First-principles data

Formula & Symmetry & Case & expt. & Functional & Remark & Calculated Eg [eV] \\
\hline
chalcopyrite Sb2SnZn (1 1 0) surface & - & thickness t = 8.8 Å & bulk Sb2SnZn (chalcopyrite, I-42d): band gap 0.4 eV & SCAN & doubtful: so small a gap may close between the k-points & 0.0 \\
PbSe2Zn & #160 & - & - & DFT (PBE) & - & 0.6 \\
MgO2Zn (1 1 0) surface & #123 & thickness t = 6.4 Å & MgO2Zn (alloy, P63mc): band gap 4.5 eV (film) & HSE06 hybrid DFT & - & 2.7 \\
LiNa3S4 (11-20) surface & #187 & thickness t = 10.8 Å & - & DFT-LDA & - & 1.0 \\
monoclinic O2Zr (0 1 0) surface & #14 & thickness t = 5.2 Å & bulk O2Zr (P21/c): band gap 5.5 eV & vdW-DF-cx & - & 2.4 \\
AsGaIn2P2 (11-20) surface & #156 & thickness t = 8.2 Å & - & DFT (PBEsol) & - & 1.2 \\
Bi3ClO4PSb & #1 & - & - & r2SCAN meta-GGA & - & 1.3 \\
C (10-11) surface & #148 & 13.4 Å film with H-terminated surfaces & bulk C (diamond, Fd-3m): band gap 5.4 eV (300 K) & r2SCAN meta-GGA & - & 3.4 \\
α-SSn (0 1 0) surface & - & thickness t = 8.1 Å & bulk SSn (orthorhombic, Pnma): band gap 1.08 eV (single crystal, 300 K, indirect, optical absorption) & HSE06 hybrid DFT & - & 1.6 \\
InAl3As4 & I4/mmm & (100) surface, 5.4 Å film & - & DFT-LDA & - & 0.0 \\
GeO4Si (1 1 0) surface & #109 & thickness t = 8.6 Å & - & DFT (PBEsol) & - & 3.0 \\
GaN3Sc2 (1 0 0) surface & #36 & thickness t = 5.4 Å & - & HSE06 hybrid DFT & - & 1.9 \\
CdCl4Hg & #12 & - & - & PBE+D3(BJ) & - & 2.3 \\
alpha-GeSe & Pnma & sheet, 2 layers & GeSe (Pnma): band gap 1.26 eV (nanostructure, 4 layers, diffuse reflectance) & PBE0@PBE & - & 2.1 \\
Ga4Te2SeS & - & sheet & - & HSE06 hybrid DFT & - & 2.1 \\
PtCrSb2 & - & (10-10) film, about 7 Å thick, with As for the outermost Sb & - & DFT (PBEsol) & - & 0.0 \\
C54-Si2Ti (0 1 0) surface & - & thickness t = 6.2 Å & bulk Si2Ti (face-centred orthorhombic, Fddd): band gap 0 eV (a metal, no gap) & AM05 & - & 0.0 \\
rutile SnO2 & P42/mnm & (100) surface, 4.8 Å film & bulk SnO2 (tetragonal, P42/mnm): band gap 3.6 eV & HSE06@PBE & - & 3.3 \\
Cs3TeH & Pm-3m & - & - & DFT (PBEsol) & - & 2.2 \\
Ti & - & (11-20) film, about 9 Å thick & - & DFT (PBEsol) & - & 0.0 \\
As3Ga4Sb & #8 & - & GaAs0.75Sb0.25 (alloy, F-43m): band gap 1.08 eV (film, 300 K, photoemission) & DFT (PBEsol) & - & 0.0 \\
KSbS2 & C2/c & (001) surface, 14.8 Å film & bulk KSbS2 (C2/c): band gap 1.67 eV (polycrystal, 300 K, database entry flagged as not calculated) & PBE+D3(BJ) & - & 1.4 \\
BV & - & film with its surfaces parallel to the (110) planes, around 8 angstroms thick, outermost vanadium swapped out for niobium & - & DFT (PBE) & - & 0.0 \\
AlO3Sc & #161 & - & - & HSE06 hybrid DFT & - & 6.7 \\